Simulation summary

tetragonal Hf2GeN4 [I-42d], uniaxial strain ∥ [001]: +2.4% by PET-OMAD-S+D3(BJ) (machine-learned potential) -> strain energy per atom 5.090 meV/atom, stress along the uniaxial loading direction (positive for tension) 5.494 GPa
rutile RuO2 by PBEsol -> Drude ħω_p (rms average over x, y and z) 3.632 eV, intraband plasma energy for polarisation parallel to the basal plane 3.606 eV, intraband plasma frequency ω_p (E ∥ c) 3.683 eV, direction-averaged ρλ 11.72 10⁻¹⁶ Ω m², basal-plane ρλ 12.14 10⁻¹⁶ Ω m², ρ × λ parallel to the c axis 10.96 10⁻¹⁶ Ω m²; vs measured: plasma energy 5.22 eV (Drude term of Drude-Lorentz fit, bulk), plasma energy 3.16 eV (in the basal plane, reflectivity)
orthorhombic SnSi3 [Cmcm], -2.25% equibiaxial strain in (100) by HSE06 -> calculated bandgap energy 0.0 eV
Ag6As2O6SeS [R3] by MACE-MPA-0 (machine-learned potential) (remark: without LO-TO splitting) -> highest optical phonon frequency at Γ 909 cm⁻¹